LuMnO3 (P63cm)
functional: PBE+U
computed Eg (direct): 1.08 eV
experimental value: LuMnO3 (P63cm): smallest direct gap = 1.5 eV (film, direct Tauc plot)

FeGa3 (P42/mnm)
functional: r²SCAN
formation energy: -0.10 eV per atom
experimental value: formation enthalpy = -99.2 kJ/mol (powder, 298 K, direct synthesis calorimetry)

chalcopyrite MnGeAs₂
functional: LDA
spin magnetic moment of Mn: 3.24 Bohr magnetons

paraelectric CsH₂PO₄
functional: RPBE
lattice constant a: 5.094 Å
b-axis lattice constant: 6.706 Å
length of lattice vector c: 8.340 Å
β: 109.01 °
experimental value: a = 7.907, b = 6.388, c = 4.888 Å (monoclinic, paraelectric room-temperature phase, 300 K, powder X-ray diffraction, on the paper's own axes)